Simulation summary

V2NaO2F5 (I4/mmm, no. 139) | r2SCAN+rVV10 | density: 3.64 g/cm³ | energy above competing phases: 63 meV/atom | cohesive energy: 5.10 eV/atom
MnCs2Cl4F2 (I4/mmm, no. 139) | r2SCAN+U+rVV10 | formation energy: -2.09 eV/atom
PbCdLi2 (Fm-3m, no. 225) | r2SCAN meta-GGA | density: 7.05 g/cm³ | energy above competing phases: 3 meV/atom | cohesive energy: 2.06 eV/atom | states at Fermi level: 0.30 per eV per atom
PdTe2I6 (P-1, no. 2) | r2SCAN+rVV10 | net magnetic moment: 0.00 μB/atom
SrAgAs (P63/mmc) | a fit to the RPA's screening (on r2SCAN's bands) | inverse range of the screening: 1.24 Å⁻¹
ZnTe (P6_422, no. 181) | HSE06 with spin-orbit coupling | excess of the least direct gap over the band gap by HSE06 with spin-orbit coupling: 0.03 eV | narrowing of HSE06's band gap by spin-orbit coupling: 0.16 eV
TiTaIr6B (P4/nmm) | r2SCAN meta-GGA | bulk modulus: 320 GPa
MoVO5 (P4/n, no. 85) | r2SCAN meta-GGA | volume: 13.4 Å³/atom; vs lab value: volume = 13.30 Å³/atom (diffraction)
NiTaTlS3 (Cmcm, no. 63) | r2SCAN+rVV10 | volume: 19.2 Å³/atom
YNaS2 (R-3m, no. 166), compare: mixture | GGA-PBE | volume in PBE: 22.97 Å³ per atom | formation energy in PBE: -1.879 eV per atom; vs lab value: volume = 22.49 Å³/atom (302 K, diffraction)
CrInMnI6 (P-31c, no. 163) | r2SCAN+U+rVV10 | formation energy: -0.56 eV/atom
Mn5Ni2O12 (C2/m, no. 12) | GGA-PBE | density: 4.75 g/cm³ | cohesive energy: 4.96 eV/atom
Sn5Au4Mg (C2/m, no. 12) | r2SCAN meta-GGA | volume: 23.5 Å³/atom
Cs2ThBr6 (Fm-3m) | GGA-PBE | density: 4.18 g/cm³ | energy above competing phases: -82 meV/atom | cohesive energy: 3.64 eV/atom
In2RbSbO6 (P1, no. 1) | r2SCAN meta-GGA | bulk modulus: 52 GPa
TiSr2O4 (Pnma, no. 62) | r2SCANh | formation energy: -3.33 eV/atom; vs lab value: TiSr2O4 (I4/mmm): formation enthalpy = -2287.4 kJ/mol (298 K)